Crystal, Symmetry, Case, Method, Remark, Result, experimental value
GaAlNAs, Pmn21, -, vdW-DF3-opt2, -, average DOS within approximately ±0.4 eV of the Fermi level 0.077 states/eV per atom, -
Ba3In2As2P2, C2, -, r²SCAN, -, ρ_calc 4.991 g/cm³; ⟨dNN⟩ 2.817 Å; lattice parameter a 14.24 Å; cell parameter along the b axis 11.05 Å; length of lattice vector c 7.217 Å; conventional unit cell angle β 90.20 deg, -
BaAlGaO4, Cc, -, r²SCAN, -, hole conductivity effective mass (directional harmonic mean) 1.696 mₑ; highest Γ-point phonon frequency of the simulation cell 893.1 cm^-1; BaAl2O4–BaGa2O4 mixing energy (Ama2 endmembers as reference) 4.112 meV per atom, -
MgZnO2, P4/mmm, at 15 GPa, DD-r2SCANH, -, calculated energy gap 5.09 eV, "MgZnO2 (alloy, P63mc): band gap = 4.5 eV (film)"
RbCdCl3, P6_3/mmc, under biaxial strain of +1.5% in the (10-10) plane, PET-OMat-S (machine-learned potential), -, lowest q = 0 optical phonon frequency ν_opt (minus sign if imaginary) -30.13 cm^-1, -
MgCdHgSe3, Cm, -, rev-vdW-DF2, -, calculated energy gap 0.51 eV, -
In2PtAg, P4/mmm, -, PBEsol, -, lowest q = 0 optical phonon frequency ν_opt (minus sign if imaginary) 64.58 cm^-1, -
ZrCo2BSi, I4mm, -, PBEsol, without LO-TO splitting, maximum zone-center phonon frequency (no LO-TO splitting) 545 cm^-1, -
hexagonal Ga2S3, P61, -2% biaxial strain in the (0001) plane, MACE-MPA-0 (machine-learned potential), -, volume 22.3 Å³/atom, "unstrained Ga2S3 (Cc): volume = 21.34 Å³/atom (294 K, diffraction)"
MgIrZn, Amm2, -, PET-MAD-S 1.6 (machine-learned potential), without LO-TO splitting, maximum zone-center phonon frequency (no LO-TO splitting) 340 cm^-1, -
ScAu4, I4/m, "uniaxial strain ∥ [110]: +2.4%, transverse dimensions constant", LDA, -, average DOS within approximately ±0.2 eV of the Fermi level 0.295 states/eV per atom, -
Sr2MgSe3, Immm, same cell size and shape as Ca2MgSe3, TASK, -, absorption edge at α = 10 μm⁻¹ 4.441 eV; spectral reflectance at 589 nm 13.92 %; optical constant n at 589 nm 2.191; extinction coefficient κ (λ = 589 nm) 0.000; optical constant n at 193 nm 2.573; extinction coefficient κ (λ = 193 nm) 0.902, -